First-principles data

[DFT (PBE)] tungsten diphosphide [Cmc21], (100) plane strained biaxially by +1%: electronic density of states near the Fermi level (within about 0.2 eV) = 0.183 states/eV per atom, energy relative to the unstrained structure = 3.733 meV per atom, average in-plane stress (tensile positive) = 3.964 GPa
[DFT (PBEsol)] CdSn3S3Te [Pmm2] (remark: doubtful): electronic density of states near the Fermi level (within about 0.2 eV) = 0.105 states/eV per atom
[DFT (r2SCAN)] beta-LiPb [Pm-3m]: volume per atom = 22.3 Å^3/atom [experimental value: volume 21.84 Å³/atom (diffraction)]
[DFT (PBEsol)] Th2P2SeS [P21/m]: electronic density of states near the Fermi level (within about 0.4 eV) = 0.297 states/eV per atom
[DFT (PBEsol)] CrFePtNi [Pmm2], (100) plane strained biaxially by +0.75%: electronic density of states near the Fermi level (within about 0.4 eV) = 0.970 states/eV per atom, largest single-site spin moment (m_max) = 2.492 μ_B, energy relative to the unstrained structure = 2.021 meV per atom, average in-plane stress (tensile positive) = 3.485 GPa
[DFT (PBE)] Ga2Al2As3Bi [Pm]: lattice parameter a = 7.247 Å, b = 4.182 Å, cell parameter along the c axis = 7.265 Å, mass density = 5.018 g/cm^3, average nearest-neighbour interatomic distance = 2.522 Å, β angle of the conventional unit cell = 109.5 degrees
[MACE-MPA-0 (machine-learned potential)] Ba2TiReO6 [Fm-3m]: ΔEf = -2.68 eV atom⁻¹
[EAM (force field)] L12 PdPt3: aggregate compressional wave velocity VP = 4.378 km/s, transverse sound velocity vt of the polycrystalline aggregate = 1.824 km/s, θD from elastic constants = 249.6 K
[DFT (PBEsol)] ZrTiPd2Si4 [Pm]: volume per atom = 15.2 Å^3/atom
[DFT (LDA)] Zr2MoN3 [P-3m1], ε_[0001] = -1.6%, uniaxial: electronic density of states near the Fermi level (within about 0.2 eV) = 0.511 states/eV per atom
[DFT (r2SCAN)] CuGaSSe [Pmm2], using the CuInSSe cell parameters (remark: doubtful: the gap is so narrow that the bands may be crossed or inverted): calculated electronic band gap = 0.07 eV [experimental value: unstrained CuGaSSe (I-42d): optical gap 1.92 eV (temperature not clearly stated, probably 77 K, absorption)]
[MACE-MPA-0 (machine-learned potential)] Ca2TaO4 [Cmce]: volume per atom = 13.7 Å^3/atom